[r2SCAN] Sr3GdRhO6 (#167): electron density-of-states effective mass = 12 m_0, effective conduction band density of states (300 K) = 1.1e+21 per cm³, energy offset of the next same-spin conduction band = 0.00 eV, exchange splitting between the conduction band minima of the two spin channels = 0.01 eV, hole effective mass = 3.4 m_0, effective hole mass for density of states calculations = 3.0 m_0
[r2SCAN] Zr2MnRu (P4/mmm): Vzz(Zr) = -5.08 ×10²¹ V/m², zirconium electric field gradient (EFG) asymmetry parameter = 0.39, magnitude of e²qQ/h at the Zr site = 21.6 MHz, position of the highest-frequency peak in the zirconium NQR spectrum = 6.30 MHz, Vzz(Mn) = -0.65 ×10²¹ V/m², manganese electric field gradient (EFG) asymmetry parameter = 0.00
[r²SCAN+rVV10 shifted to the HSE06 gap] Ba2SeF2 (I4/mmm): refractive index extrapolated to infinite wavelength = 1.96, ε∞ = 3.84, optical constant n at 589 nm = 2.02, zero-frequency electronic birefringence Δn(0) = 0.051, refractive-index anisotropy at 589 nm = 0.065, Abbe number = 22
[r2SCAN] Mn2SiSe4 (#62): paramagnetic Curie temperature θp = -276 K; vs measured: Curie-Weiss temperature = -336 K (by magnetic susceptibility, on a polycrystal)
[r²SCAN+rVV10] C2H5O6P (#14): occupation n_2p per O atom = 4.8, occupied O 2p band center relative to the valence band maximum = -3.20 eV
[r²SCAN+rVV10] FeTiTe3 (#11): elastic stiffness C46 = -5.6 GPa
[r²SCAN shifted to the HSE06 gap] ZnBeSe2 (R3m): energy at which direct absorption first reaches 1 per micrometre = 3.46 eV, calculated onset energy in excess of the band gap Eg = 0.10 eV, energy at which direct absorption first reaches 10 per micrometre = 4.48 eV, direct optical absorption coefficient α at λ = 589 nm = 0.00 per μm, photovoltaic efficiency limit of a 0.5 μm film from direct optical transitions = 1.3 %
[r2SCAN] CrNi9Zn2 (#123): Vzz(Cr) = 0.54 ×10²¹ V/m², chromium electric field gradient (EFG) asymmetry parameter = 0.00, magnitude of e²qQ/h at the Cr site = 1.96 MHz, position of the highest-frequency peak in the chromium NQR spectrum = 0.979 MHz, Vzz(Zn) = 0.16 ×10²¹ V/m², zinc electric field gradient (EFG) asymmetry parameter = 0.00
[r²SCAN+rVV10] Nb3Te4S2 (C2/m): elastic stiffness C46 = 15.7 GPa
[r²SCAN+rVV10] MnAu2(CN)8·8H2O (#2): mean atomic volume = 12 A^3/atom; vs measured: volume = 12.89 Å³/atom (293 K, diffraction)
[r2SCAN] In6AsO12 (#148): magnitude of e²qQ/h at the As site = 5.56 MHz, position of the highest-frequency peak in the arsenic NQR spectrum = 2.78 MHz
[r2SCAN] CrAsSe (#198): Curie temperature TC = 463 K, magnetic ordering temperature in the mean-field approximation = 591 K, paramagnetic Curie temperature θp = 591 K, spin-wave bandwidth = 143 meV, Dsw = 325 meV Å², exchange stiffness = 6.8 pJ/m
[r2SCAN] EuZn2Sn2 (#129): average net Bader charge per Eu atom = 1.33 e, average net Bader charge per Zn atom = -0.10 e, average net Bader charge per Sn atom = -0.56 e
[r2SCAN] BaMg4Sn2 (#136), Sn-119 Mossbauer data: Sn isomer shift relative to CaSnO3 or SnO2 = 1.94 mm/s, quadrupole splitting (QS) at the Sn site = -0.99 mm/s, Vzz(Sn) = 11.5 ×10²¹ V/m², tin electric field gradient (EFG) asymmetry parameter = 0.49
[r2SCAN] Ca3Pt9B2As (#164): absorption cross section per particle volume (C_abs/V) for a small sphere immersed in water, 400 to 700 nm = 19 μm²/μm³, absorption cross section per particle volume (C_abs/V) for a small sphere immersed in water, 700 to 1350 nm = 4.6 μm²/μm³
[r²SCAN+rVV10] CsRbS2 (#62): calculated band gap = 1.9 eV